CaCsP in P4/nmm, tetragonal
functional: DFT-HSE06
calculated direct band gap: 2.666 eV
Hill shear modulus: 12.73 GPa
isotropic Young's modulus in the Voigt–Reuss–Hill (VRH) scheme: 32.28 GPa
c11: 51.21 GPa
c12: 7.49 GPa
c13: 14.69 GPa

MoTiNb₂ in P4/mmm, tetragonal
functional: DFT-HSE06
remark: doubtful: it includes the strain energy of another functional's geometry
E_f: -0.03 eV per atom

TaVSi6C8 in Pm, +1.5% uniaxial strain along [100]
functional: PBEsol+DMFT
largest long-lived d-shell local moment in the paramagnetic state: 0.397 Bohr magnetons
largest instantaneous d-shell moment m_inst: 1.734 Bohr magnetons
quasiparticle mass renormalisation: 1.196

body-centered cubic tin
functional: DFT-HSE06
calculated band gap: 0.00 eV
measured: Sn (α (gray tin), Fd-3m): band gap = 0.0 eV (zero-gap)

orthorhombic silver aluminate, +1.5% uniaxial strain along [010], other dimensions held
functional: DFT-HSE06
calculated band gap: 2.36 eV
measured: unstrained AgAlO2 (Pna21): band gap = 2.95 eV (powder)

Mo₂InCsO₈ in P3̄m1, trigonal
functional: DFT-HSE06
calculated band gap: 5.87 eV

ScMg₂SbO₆ in R3, rhombohedral
functional: BEEF-vdW
c13: 87.95 GPa
c33: 253.6 GPa
c44: 90.32 GPa
VRH Poisson's ratio: 0.256
isotropic aggregate VP: 7.731 km s⁻¹
vt (polycrystal): 4.424 km s⁻¹

CdCu2I4 in I-42m
functional: GFN1-xTB (tight binding)
bulk modulus B: 20 GPa

ZrCo3 in Pm-3m
functional: DFT-PBEsol
net magnetization: 0.64 μB/atom

tantalum disilicide (TaSi₂) in C2/m, monoclinic, -3% uniaxial strain along [001]
functional: DFT-r2SCAN
density of states within about 0.2 eV of the Fermi energy: 0.526 states/eV per atom
E_strained − E_unstrained: 11.55 meV/atom
stress along the uniaxial loading direction (positive for tension): -7.419 GPa

HgCd4S2Te3 in R3m
functional: r2SCAN-L
remark: doubtful: it includes the strain energy of another functional's geometry
E_f: -0.50 eV per atom

SnAl₂SrBa₂S₉ in P3̄m1, trigonal
functional: N12
E_f: -0.99 eV per atom